DFT results

[HSE06] Cs2ScCuP2 (P-4m2): theoretical band gap = 1.76 eV
[r²SCAN] C₃Ta₂Zr (Immm): volume = 11.7 Å³ per atom
[the study of adsorption in HSE06 (starting from r²SCAN+rVV10's structures)] Ag₂CdSe₄Sn (I-4), (100) face: adsorption energy of O by HSE06 = 1.58 eV, adsorption energy of S by HSE06 = -0.22 eV, adsorption energy of O less that of S by HSE06 = 1.79 eV
[r²SCAN] Ag2BiCu4O8 (C2/m) (remark: the magnetic order is undecided): largest atomic moment = 0.52 μB, magnetisation = 0.05 T, size of the spin polarisation at Fermi level = 58 %, lead of parallel spins over the best other order = -1 meV per magnetic atom
[PBEsol] Ag₃In₂Mn (Pm), (10-2) face: surface energy = 0.93 J/m²
[r²SCAN+rVV10] Zn3MoN4 (Pmn21): volume = 12.0 Å³ per atom [experiment: volume = 12.33 Å³/atom (295 K, diffraction)]
[r²SCAN] MgRhSn₂ (C2/m): shear modulus = 41 GPa, Young's modulus = 106 GPa
[r²SCAN with independent particles and HSE06's gap, at 589 nm] Ca9CdO10 (Cmmm), gap: HSE06, wavelength: 589, thickness: 500: refractive index at 589 nm, if that lies below the direct gap = 1.90, birefringence at 589 nm, if that lies below the direct gap = 0.003
[HSE06] CdClF₂Tl (P4mm): theoretical band gap = 3.66 eV
[a search for surface states (r²SCAN+rVV10)] In₃PS₃ (Pmn2₁) (remark: may differ on a face or cut of like energy): theoretical reach of empty surface states into the gap = 0.00 eV, theoretical reach of filled surface states into the gap = 0.00 eV, theoretical part of the gap that surface states fill = 0.00 eV
[r²SCAN] MgSb₂Sc₂Te (Immm): formation energy = -1.00 eV per atom
[r²SCAN+rVV10] AsC₃F₈N₃ (C2/c), (111) face (remark: perhaps lowered by a distortion): surface energy = 0.11 J/m²
[r²SCANh] Cd₇P₁₆Sn (P1): formation energy = -0.15 eV per atom
[r²SCAN] AlGaGeO₅ (P2₁/c), (011) face: surface energy = 1.40 J/m²
[DD-r²SCANH with spin-orbit coupling] GeO₄Si (P3₁21): excess of the least direct gap over the band gap by DD-r2SCANH = 0.12 eV
[r²SCAN+U] CrCuO₄ (Cmcm): bulk modulus = 82 GPa